Calculated properties

BEEF-vdW run on MgAu₃Zn₄(010) slab (No. 12), 3.6-Å-thick slab (remark: doubtful) finished: D(E) averaged from about 0.2 eV below to about 0.2 eV above EF = 0.368 states/eV per atom
MS1 run on NbPd₆Zn (No. 123), neutral Nb on the Zn site, 32-atom simulation cell finished: D(E) averaged from about 0.4 eV below to about 0.4 eV above EF = 0.270 states/eV per atom
PBEsol run on BaAu₃Si (No. 107), Zn at the Au position (9-fold site), substituted fraction x = 1/15 finished: energy of substitution = 0.32 eV
WC run on AgZnPS₂O₂ (No. 5) finished: bulk modulus B0 = 47 GPa
PBEsol run on Li₃SmBi₂ (No. 164) finished: cell volume per atom = 23.1 A^3/atom; vs lab value: volume 22.88 Å³/atom (200 K, diffraction)
r2SCAN+SOC run on TaNbMoP3 (Amm2), (010) surface, 8.1 Å film (remark: doubtful: the cells may differ in a second way, such as a distortion that only some of them made, so their differences needn't come from the stated change) finished: D(E) averaged from about 0.2 eV below to about 0.2 eV above EF = 0.606 states/eV per atom
r2SCAN run on Ga5N2P2As (Imm2), (100) surface, 5.5 Å film finished: surface formation energy = 1.02 J/m^2
SevenNet-0+D3(BJ) (machine-learned potential) run on LaAgSeTe (No. 166) finished: ΔEf = -1.20 eV per atom
PBEsol run on Pd₂Ag₇(101̄0) slab (No. 162), 4.3-Å-thick slab finished: surface formation energy = 1.40 J/m^2
HSE06 run on AgAlO₂ (silver aluminate), (100) slab, approx. thickness 11 Å, Na instead of the outermost Ag finished: CBM depth below vacuum = 3.61 eV
PBEsol run on Cs₂MnF₂Cl₄(100) slab (No. 139), 10.3-Å-thick slab finished: surface formation energy = 0.11 J/m^2
r2SCAN run on MoPO4 (Cmcm) (remark: not the ground state) finished: length of lattice vector a = 5.251 angstrom, unit cell dimension b = 8.041 angstrom, c = 6.687 angstrom